DFT results

We ran LDA on MgPbSSe (R3m) (-1.6% biaxial strain in the (11-20) plane) and found that its atomic volume is 22.3 Å^3/atom.

We ran rev-vdW-DF2 on Al8Te2Se3S3 (Cm) (-1.5% biaxial strain in the (100) plane) and found that its atomic volume is 24.9 Å^3/atom.

We ran SevenNet-l3i5 (machine-learned potential) on AlNbO4 (P-4m2) and found that its atomic volume is 10.2 Å^3/atom.

When t-zirconia ((110) biaxial strain, ε = +2%) is calculated with GGA-PBEsol, the softest optical mode frequency at q = 0 (negative if unstable) is 73.36 1/cm, the mean electronic dielectric constant ε_∞ is 5.549 and the long-wavelength refractive index n_∞ averaged over polarisation directions is 2.356. Measurements on ZrO2 (tetragonal, P42/nmc) find a refractive index of 2.05 (film, visible region, approximate). Measurements on unstrained ZrO2 (tetragonal, P42/nmc) find an electronic permittivity of 4.9 (average over directions).

When Co5RuTaNb (Pmm2, orthorhombic) is calculated with MACE-MPA-0 (machine-learned potential), the isotropic shear modulus μ (Hill approximation) is 105.2 GPa, the E_VRH is 275.6 GPa, the Poisson's ratio (Voigt–Reuss–Hill average) is 0.309, the aggregate compressional wave velocity V_P is 5.888 km/s, the transverse wave speed c_T in a polycrystalline solid is 3.095 km/s and the Debye temperature from elastic wave velocities is 442.2 K.

We ran WC on TiSnS (P3m1) and found that its D(E) averaged from about 0.2 eV below to about 0.2 eV above E_F is 0.557 states/eV per atom and its mean Fermi speed is 3.936 10⁵ m/s.

When InGaP2 (P-4m2) (on the lattice of InAlP2) is calculated with MS2, the hole conductivity effective mass (directional harmonic mean) is 0.218 m₀.

When PbSiGe2 (Pmm2, orthorhombic) ([100] axis strained uniaxially by +3%) is calculated with LAK, the calculated electronic band gap is 0.00 eV.

We ran LDA on InYN2 (I41/amd, tetragonal) (remark: doubtful: it includes the strain energy of another functional's geometry) and found that its ΔE_f is -1.08 eV atom⁻¹.

When MgS2 (R-3m, rhombohedral) is calculated with GGA-PBE, the atomic volume is 21.0 Å^3/atom.

When AlGa2InAs4 (Cm, monoclinic) is calculated with PET-OMAD-S (machine-learned potential), the atomic volume is 24.1 Å^3/atom.

We ran PET-OMat-S (machine-learned potential) on AlInN2 (P3m1, trigonal) ((0001) biaxial strain, ε = +1.5%) and found that its atomic volume is 13.5 Å^3/atom.

We ran LDA on TaBiSr2O6 (Pmm2, orthorhombic) (remark: doubtful) and found that its hole conductivity effective mass (directional harmonic mean) is 1.127 m₀.

We ran revPBE on PbZrO3 (Amm2) and found that its calculated electronic band gap is 2.72 eV.

When TaMoS2Se2 (P-6m2, hexagonal) (using the MoReS2Se2 cell parameters) is calculated with r²SCAN+rVV10, the D(E) averaged from about 0.2 eV below to about 0.2 eV above E_F is 0.638 states/eV per atom.

We ran GGA-PBEsol on Nb3Ta2N5 (C2/m, monoclinic) (external pressure of 8 GPa) and found that its D(E) averaged from about 0.2 eV below to about 0.2 eV above E_F is 0.393 states/eV per atom.

We ran TPSS on Ti2TaHfO8 (Cmmm, orthorhombic) (remark: doubtful) and found that its D(E) averaged from about 0.4 eV below to about 0.4 eV above E_F is 0.312 states/eV per atom and its spin polarization P close to the Fermi level is 67.65 %.

We ran GGA-PBE on AuBe5-type ZrNi5 (F-43m) (-1.2% biaxial strain in the (111) plane) and found that its D(E) averaged from about 0.2 eV below to about 0.2 eV above E_F is 1.150 states/eV per atom, its spin polarization P close to the Fermi level is -21.39 %, its maximum site-projected spin moment is 0.256 Bohr magnetons, its energy difference ΔE with respect to the unstrained lattice is 4.090 meV/atom and its mean in-plane stress σ_∥ (positive = tensile) is -4.199 GPa.

When Ti (Im-3m) is calculated with LDA, the D(E) averaged from about 0.2 eV below to about 0.2 eV above E_F is 2.045 states/eV per atom and the mean Fermi speed is 3.264 10⁵ m/s.

We ran AM05 on Zn2SSe (P3m1, trigonal) ([11-20] axis strained uniaxially by +3%) and found that its energy difference ΔE with respect to the unstrained lattice is 4.619 meV/atom and its longitudinal stress in uniaxial tension (+) or compression (−) is 2.421 GPa.

We ran GGA-PBE on SnTiPb2O6 (P4/mmm, tetragonal) and found that its hole conductivity effective mass (directional harmonic mean) is 0.462 m₀.

When Sn7C3Ge4 (R3m, rhombohedral) is calculated with PET-MAD-S 1.6 (machine-learned potential), the softest optical mode frequency at q = 0 (negative if unstable) is 24.77 1/cm.

We ran LAK on VMn2BiO7 (Cm, monoclinic) ((001) biaxial strain, ε = +2%) and found that its maximum site-projected spin moment is 3.778 Bohr magnetons.

We ran PBE0 on tantalum pentoxide (Ta2O5) (Pbam, orthorhombic) and found that its calculated minimum direct band gap is 5.202 eV. In the lab, Ta2O5 (Amm2) shows a band gap of 4.0 eV (powder, diffuse reflectance).